niningerite (MgS) by PET-OMat-S (machine-learned potential) -> Tr(κL)/3 at 300 K 15.01 W/m·K, κl,avg (300 K, no isotope scattering) 15.65 W/m·K
rock-salt SrSe [Fm-3m], +0.75% uniaxial strain along [001] by PBEsol (remark: doubtful) -> conduction-band effective mass 0.37 m_e
B1 RbBr by PBE0@PBE -> calculated lowest direct band-gap energy E_dir 6.253 eV; vs measured: band gap = 7.7 eV (single crystal)
LiF by PBE -> Poisson's ratio (Hill) 0.218, longitudinal sound velocity vl (polycrystalline) 7.112 km s⁻¹, polycrystalline shear wave velocity 4.269 km s⁻¹, Debye temperature ΘD from the average sound velocity 691.7 K; vs measured: Poisson's ratio = 0.215 (298 K, adiabatic, Hill average of single-crystal elastic constants, ultrasonic), longitudinal speed of sound = 7.203 km/s (rock salt, 297 K, adiabatic, Hill average from single-crystal constants, resonance), transverse speed of sound = 4.308 km/s (rock salt, 298 K, adiabatic, Hill average from single-crystal constants, ultrasonic pulse), Debye temperature = 736 K (calorimetric)
Al2MgO4 spinel, -1.5% biaxial strain in the (001) plane by PBE0@PBE -> calculated lowest direct band-gap energy E_dir 7.929 eV
ordered In0.25Ga0.75P [P-4m2] by PBEsol -> single-crystal elastic constant C33 124.5 GPa, single-crystal elastic constant C44 58.60 GPa, Poisson's ratio (Hill) 0.257, estimated Vickers hardness (empirical correlation) 6.971 GPa, longitudinal sound velocity vl (polycrystalline) 5.692 km s⁻¹, polycrystalline shear wave velocity 3.254 km s⁻¹
HfB [Fm-3m], on the lattice of HfC by WC -> calculated band gap 0.00 eV; vs measured: unstrained HfB (cubic, Fm-3m): band gap = 0 eV (a metal, no gap)
NaZnSb [P4/nmm], +1% biaxial strain in the (001) plane by PET-OMAD-S (machine-learned potential) -> V/N 24.1 Å³ per atom; vs measured: unstrained NaZnSb (P4/nmm): volume = 24.61 Å³/atom (diffraction)
rutile IrO2 by PBEsol -> ρ_calc 11.70 g/cc, ⟨dNN⟩ 1.959 Å, unit-cell edge length a 4.485 Å, cell parameter along the c axis 3.165 Å, average distance from the Ir site to its 6 nearest neighbors 1.982 Å; vs measured: density = 11.7 g/cm³ (tetragonal, 298 K), a = 4.48, c = 3.14 Å (tetragonal)
CaF2-type Al2Pt, +1.6% biaxial strain in the (110) plane by PBE -> calculated band gap 0.00 eV; vs measured: unstrained Al2Pt (Fm-3m): band gap = 0 eV (a metal, no gap)
V2LuYO8 [I-4m2] by LDA -> calculated band gap 2.95 eV
ordered PbMo0.5W0.5O4 [I-4] by PET-OMAD-S (machine-learned potential) -> compression modulus 70 GPa